First-principles data

Al₂GaSbAs₂ (I4̄m2, No. 119)
functional: r²SCAN+D3(BJ)
hole mass (harmonic mean over directions): 0.199 m_e

TiGeSi2N4O2 (P1), +2% uniaxial strain along [010]
functional: DFT (PBEsol)
lattice constant a: 5.052 Å
lattice constant b: 5.600 Å
lattice constant c: 5.482 Å
density: 3.205 g/cm³
mean distance to the nearest neighbour: 1.714 Å
shortest distance from Ti to its first shell of neighbours: 1.820 Å

Cr3WMo2N6 (Cm), -3% uniaxial strain along [010]
functional: DFT (PBEsol)
volume: 9 Å³ per atom

MoTiCN (R3m, No. 160)
functional: DFT (PBE)
calculated band gap: 0.0 eV

AgFe₃ (Pm3̄m, No. 221)
functional: WC
remark: doubtful
mean Fermi velocity: 2.927 10⁵ m/s

lonsdaleite (C), -1% biaxial strain in the (0001) plane
functional: DFT (PBE)
volume: 6 Å³ per atom
experiment: unstrained C (P63/mmc): volume = 5.66 Å³/atom (diffraction)

Pt2In3Ga (P-4m2), at 3 GPa
functional: DFT (PBE)
density of states within about 0.2 eV of the Fermi level: 0.395 states/eV per atom

CrFeCoAg (F-43m)
functional: PET-OMat-S (machine-learned potential)
lowest optical phonon at the zone centre (negative if imaginary): 131.4 cm⁻¹

LiOH (R3m, No. 160)
functional: DFT (PBEsol)
lowest optical phonon at the zone centre (negative if imaginary): 365.5 cm⁻¹
mean electronic relative permittivity: 2.618

CdCrO4 (I41/amd)
functional: DFT (PBEsol)
static dielectric constant: 12

SiC (R3̄m, No. 166)
functional: PET-OMat-S (machine-learned potential)
lowest optical phonon at the zone centre (negative if imaginary): 237.4 cm⁻¹

TaO₂ (I4₁/amd, No. 141)
functional: WC
volume: 12 Å³ per atom
experiment: TaO2 (I41/a): volume = 11.31 Å³/atom (diffraction)

NiSBr (Pmmn)
functional: DFT (LDA)
density of states within about 0.2 eV of the Fermi level: 0.595 states/eV per atom

ZrNb2N3 (I4/mmm)
functional: MACE-MPA-0 (machine-learned potential)
volume: 12 Å³ per atom

Al₃Cu₄Ru₃ (Pm, No. 6), at 2.5 GPa
functional: DFT (r2SCAN)
longest distance from Cu to its first shell of neighbours: 3.038 Å
change in volume: -1.355 %

Ta₂O₅ (Cm, No. 8)
functional: hybrid DFT (HSE06)
calculated band gap: 4.6 eV
experiment: Ta2O5 (phase not stated): band gap = 4.0 eV (n-type)